Computed values

Crystal; Space group; Case; Functional; Remark; Result; measured
Cd2Zn3S3Se2; R3m; (11-20) surface, 8.0 Å film; DFT (PBEsol); -; CBM depth below vacuum 4.0 eV; -
MgS5Zn4; Imm2, #44; -; HSE06@PBE; -; calculated energy band gap 3.5 eV; -
B1 ClLi; -; substitutional magnesium impurity at the lithium site, substitution level 1/27; DFT (PBE); -; "M_tot per cell 1 Bohr magnetons; largest on-site spin moment 0.965 Bohr magnetons"; -
TaNbV2O10; Pm; -; PBE0; doubtful: it includes the strain energy of another functional's geometry; energy of mixing ΔE_mix (reference states: TaVO5 and NbVO5, both in space group Pmc21) 0.060 meV per atom; -
Al2CS(11-20) slab; R-3m, #166; d_slab = 6.4 Å; DFT (PBE); -; CBM depth below vacuum 4.2 eV; -
In3P2Sb(010) slab; Imm2, #44; d_slab = 19.3 Å; DFT (PBEsol); -; CBM depth below vacuum 4.3 eV; -
BiKS2; R-3m, #166; neutral argon in an interstitial position, vs. pure elements, 28 atoms/cell; AM05; doubtful: it includes the strain energy of another functional's geometry; formation enthalpy 2.3 eV; -
AsBiNi2; P-6m2, #187; -; r2SCAN meta-GGA; -; atomic volume 17 Å3/atom; -
AgBr4Sc; P2/m, #10; free-standing 2D crystal, thickness of 2 layers; PBE+D3(BJ); -; ionization potential (IP) 6.0 eV; -
SSe2TeZn4; I-42m, #121; -; DFT-LDA; -; atomic volume 22 Å3/atom; -
C14 HfAl2; P63/mmc; (10-10) surface, 13.5 Å film; DFT (PBEsol); -; specific surface energy 1.9 J/m^2; -
Mo3SSe3Te2; Cm, #8; free-standing 2D crystal, thickness of 2 layers; HSE06@PBE; doubtful; CBM depth below vacuum 3.7 eV; -
Na4SSe; P4/mmm; (101) surface, 15.3 Å film; HSE06@PBE; -; ionization potential (IP) 4.7 eV; -
GaIrTh; P31m, #157; neutral thorium vacancy, vs. pure elements, 27 atoms/cell; rVV10; doubtful: it includes the strain energy of another functional's geometry; formation enthalpy 3.5 eV; -
Sr5CdO6; Pmmm; -; PBE+D3; doubtful; m_h* (harmonic average over directions) 1.299 mₑ; -
AlPd2(010) slab; Pnma, #62; d_slab = 4.1 Å; DFT (PBE); -; specific surface energy 1.5 J/m^2; -
O4SiSn(100) slab; Pmn2_1, #31; d_slab = 7.5 Å; DFT (PBE); -; "⟨d_NN⟩ 1.837 Å; separation of the film's two opposite outermost atomic planes 6.757 Å; minimum nearest-neighbour distance 1.638 Å"; -
PtSeTe(11-20) slab; P3m1, #156; d_slab = 5.9 Å; DFT (PBE); -; work function 5.2 eV; -
ThCr2Si2-type Ir2Si2Y; -; neutral nitrogen in an interstitial position, 25-atom simulation cell; DFT (PBE); -; DOS near E_F (about ±0.4 eV) 0.274 states/eV per atom; -
Al6N8SiZn; Pm, #6; -; HSE03; -; "calculated widest DOS gap near the Fermi level E_F 4.521 eV; calculated E_gap (HOMO-LUMO) 4.521 eV"; -
WVS4; P-6m2; In substituting for W, 1 in 4; vdW-DF-cx; doubtful: it includes the strain energy of another functional's geometry; substitutional energy 5.5 eV; -
CoAl3; Pm-3m; (111) surface, 13.0 Å film; r2SCAN meta-GGA; doubtful: it includes the strain energy of another functional's geometry; specific surface energy 0.9 J/m^2; -
anatase (O2Ti); -; (110) slab, d_slab = 12.0 Å; r²SCAN+rVV10; -; calculated energy band gap 2.6 eV; bulk O2Ti (anatase, I41/amd): band gap = 3.2 eV
Ir3Mo; Pm-3m, #221; -; PET-MAD-S 1.6 (machine-learned potential); -; formation energy -0.3 eV/atom; -
NiAs-type AuSn(10-10) slab; -; d_slab = 15.0 Å; r2SCAN meta-GGA; doubtful: it includes the strain energy of another functional's geometry; specific surface energy 0.6 J/m^2; -
Ba2ZrTiO6; P4/mmm; -; DFT (PBEsol); -; formation energy -3.3 eV/atom; -
Ba2GeSi; Amm2, #38; -; DFT (PBEsol); -; DOS near E_F (about ±0.4 eV) 0.439 states/eV per atom; -
CdHg2S3; P3m1; -; revPBE; -; calculated E_gap (HOMO-LUMO) 0.016 eV; -
cubic B12Sc(001) slab; -; d_slab = 3.7 Å; DFT (PBEsol); -; work function 5.9 eV; -
BiClTe; P6_3mc, #186; free-standing 2D crystal, thickness of 3 layers; HSE06@PBE; doubtful: the step to a band edge, which was taken from another method's bands, may not hold here; ionization potential (IP) 7.2 eV; -
Al2Ga2InSb5(11-20) slab; R3m, #160; d_slab = 8.8 Å; DFT (PBE); -; ionization potential (IP) 4.6 eV; -
Ge2O6Ti(001) slab; C2, #5; d_slab = 17.3 Å; DFT (PBE); -; CBM depth below vacuum 4.7 eV; -